Calculated properties

rock-salt TmTe [Fm-3m], 4f electrons in the valence by r2SCAN0 (remark: without LO-TO splitting) => highest optical phonon frequency at Γ 105 1/cm; vs lab value: zone-centre TO phonon 115 cm⁻¹ (IR reflectivity)
scheelite-type strontium tungstate by B3LYP (remark: without LO-TO splitting) => highest optical phonon frequency at Γ 933 1/cm; vs lab value: highest zone-centre phonon 921 cm⁻¹ (room-temperature Raman scattering)
chalcopyrite copper gallium sulfide by SCAN (remark: without LO-TO splitting) => highest optical phonon frequency at Γ 362 1/cm; vs lab value: highest zone-centre phonon 372 cm⁻¹ (chalcopyrite, Raman spectroscopy)
rock-salt manganese(II) oxide [Fm-3m, no. 225] by MS2 (remark: without LO-TO splitting) => highest optical phonon frequency at Γ 222 1/cm; vs lab value: highest zone-centre phonon 262.1 cm⁻¹ (rock salt, paramagnetic, 300 K, inelastic neutron scattering)